DFT results

Experiment gives unstrained ZnO (P63mc) a volume of 11.90 Å³/atom (293 K, diffraction). According to PET-OMat-S (machine-learned potential), zinc blende ZnO (-1.5% biaxial strain in the (110) plane) has a volume per atom of 12.2 Å³ per atom.
At the PBE+U level, WHfO4 (Pmn21) (remark: doubtful: the average over energy may be far from the value at the Fermi level itself, and can even change the other way) shows an average DOS within approximately ±0.4 eV of the Fermi level of 0.355 states/eV per atom.
In the lab, RuSi (P213) shows a band gap of 0.31 eV (activated resistivity). According to RPBE, FeSi-type RuSi has a calculated energy gap of 0.22 eV.
At the DFT-LDA level, Na2Cd3Te4 (P-43m) shows an enthalpy of formation of -0.49 eV per atom.
Experiment gives unstrained SiC (cubic, F-43m) a smallest direct gap of 6.0 eV (300 K). At the GW (G₀W₀@PBEsol) level, 4H-SiC (-1.6% uniaxial strain along [0001]) shows a calculated direct band gap of 4.350 eV.
According to DFT (PBE), InAuS3 (C2/c) has a cell length a of 5.443 Å, a cell parameter along the b axis of 12.12 Å, a c of 7.412 Å, a density ρ of 5.878 g/cm³, a mean nearest-neighbour (NN) spacing of 2.424 Å and an angle β between the conventional lattice vectors a and c of 109.4 deg.
At the LAK level, CdHgBe2Te4 (P3m1) shows a hole effective mass mh* harmonically averaged over directions of 0.293 m_0.
According to DFT (PBE), PbAl2HfO6 (P-3m1) has an enthalpy of formation of -2.55 eV per atom.
At the DFT-LDA level, a 2D form of TiSn2S6 (+0.75% biaxial strain in its plane) shows an ionization energy of 6.53 eV.
At the DFT (PBEsol) level, a 2D form of ZrTe2I2 (remark: without LO-TO splitting) shows a top zone-centre optical mode of 233 cm⁻¹.
At the SevenNet-0 (machine-learned potential) level, LiAuGa2 (Fm-3m) (on the lattice of LiIrGa2) shows an elastic constant C11 of 140.8 GPa, an elastic constant C12 of 156.2 GPa and an elastic constant C44 of 39.35 GPa.
According to DFT (PBE), a 2D form of Ga2SeS (+1.5% biaxial strain in its plane) has a total energy per atom referenced to zero strain of 3.552 meV per atom and an average in-plane stress σ2D (+ tensile, − compressive) of 1.288 N/m.
According to DFT (PBEsol), LaCo3B4O12 (R32) (+1% biaxial strain in the (0001) plane) has a me* of 1.73 m_0.
At the MACE-MPA-0 (machine-learned potential) level, WZr4C5 (R-3m) shows an enthalpy of formation of -0.69 eV per atom.
According to DFT (PBEsol), Pt3Ni3GeSi2 (I-4m2) has an average DOS within approximately ±0.2 eV of the Fermi level of 0.317 states/eV per atom.
According to MACE-MPA-0+D3(BJ) (machine-learned potential), trigonal Se (+2% uniaxial strain along [0001]) (remark: doubtful: it relaxed to a cell whose proportions differ from the given one's by over 8%) has a total energy per atom referenced to zero strain of 1.057 meV per atom and a uniaxial stress (tension positive) of 0.593 GPa.